Computed values

## Mn2SeTe (space group P2/m), +1.5% uniaxial strain along [001]
r2SCAN meta-GGA results
net magnetic moment μ: 0.00 μB per atom

## orthorhombic Li<sub>2</sub>MnSbO<sub>4</sub> (space group Pmn2<sub>1</sub>)
r2SCAN meta-GGA results
net magnetic moment μ: 0.51 μB per atom

## tetragonal BaLaVO<sub>4</sub> (space group I4mm)
PBE+U results
net magnetic moment μ: 0.00 μB per atom

## tetragonal Mn<sub>3</sub>Co<sub>3</sub>GaGe (space group P4mm)
PW91 results
net magnetic moment μ: 1.17 μB per atom

## Mn2PI (space group P3m1)
rev-vdW-DF2 results
net magnetic moment μ: 0.01 μB per atom

## MnCu7As4 (space group Amm2), on the lattice of MnCu7Sb4
DFT (PBEsol) results
net magnetic moment μ: 0.28 μB per atom

## tetragonal Mn<sub>6</sub>ZnGeC<sub>2</sub> (space group P4/mmm), +4.5% shear deformation between [100] and [001]
PW91 results
net magnetic moment μ: 0.91 μB per atom

## Zn3CrAlO6 (space group R3m)
PBE+U results
net magnetic moment μ: 0.27 μB per atom

## CrOCl, free-standing 2D crystal, in-plane ε<sub>xx</sub> = ε<sub>yy</sub> = +1.6%
HSE06 hybrid DFT results
net magnetic moment μ: 1.00 μB per atom

## tetragonal Mn<sub>6</sub>SnGeC<sub>2</sub> (space group P4/mmm), -4.5% equibiaxial strain in (001)
DFT-LDA results
net magnetic moment μ: 0.54 μB per atom
measured: unstrained MnSn0.166667Ge0.166667C0.333333 (alloy, Pm-3m): saturation moment per atom 0.144 μB (1.8 K, isothermal magnetization M(H))

## rhombohedral MnPtNi<sub>2</sub> (space group R-3m)
vdW-DF results
remark: not the ground state
net magnetic moment μ: 1.25 μB per atom

## SbFeO3 (space group R3c), +1% biaxial strain in the (0001) plane
DFT (PBEsol) results
net magnetic moment μ: 0.00 μB per atom